Calculated properties

- p-chloranil (C6Cl4O2), pressurized to 3 GPa: SevenNet-l3i5+D3(BJ) (machine-learned potential) (remark: without LO-TO splitting) highest zone-center phonon 1714 cm-1 [expt.: C6Cl4O2 (P21/c) at ambient pressure: highest zone-centre phonon = 1690 cm⁻¹ (powder, FTIR absorption)]
- Li2InBS4 (Fmm2): PET-MAD-S 1.6 (machine-learned potential) energy relative to the I-4 order 19.16 meV/atom